How well do first-principles methods describe α-Sr2P2O7?

Volume. Calculations give 14.21 Å³/atom with r²SCAN+rVV10 and 14.44 Å³/atom with r²SCAN. In the lab it is 14.34 Å³/atom (diffraction).

Static dielectric constant. Calculations give 8.95 with r²SCAN. In the lab it is 7.1 (α, ceramic, at microwave frequency).